According to PET-MAD-S 1.6 (machine-learned potential), In2Al5Sb6As in R3m has a mean atomic volume of 30.0 Å^3/atom.
At the PBEsol level, V3IrRh in Cmmm shows a mean atomic volume of 13.4 Å^3/atom.
At the r2SCAN level, Ta5Pd2 in I4/mmm shows a mean atomic volume of 17.1 Å^3/atom.
At the r2SCAN level, V3Au in Pm-3m shows a mean atomic volume of 14.3 Å^3/atom. As measured, V3Au (Pm-3m) has a volume of 15.57 Å³/atom (diffraction).
According to SCAN, antifluorite rubidium oxide (at a pressure of 1 GPa) has a mean atomic volume of 24.6 Å^3/atom. In experiments on Rb2O (Fm-3m) at ambient pressure, the volume is 25.52 Å³/atom (diffraction).
At the r2SCAN level, Sc2CrAu9 in P4/mmm shows a mean atomic volume of 17.9 Å^3/atom.
According to vdW-DF2, AlSiO3 in P-31m (+0.5% biaxial strain parallel to (0001)) has a mean atomic volume of 11.6 Å^3/atom.
According to r²SCAN+D3(BJ), AuS2Cl in C222_1 has a mean atomic volume of 24.2 Å^3/atom.
According to MACE-MPA-0 (machine-learned potential), Ca4Sn3O10 in I4/mmm has a mean atomic volume of 13.7 Å^3/atom.
At the r2SCAN level, Pt (platinum) in Fm-3m shows a mean atomic volume of 15.3 Å^3/atom. In the lab, it shows a volume of 15.08 Å³/atom (diffraction).
According to PBEsol, Ag6Pd2Sn3Sb in Pmm2 has a mean atomic volume of 21.2 Å^3/atom.
At the HSE06 level, Ru3In2B2 in Cmmm shows a mean atomic volume of 13.0 Å^3/atom.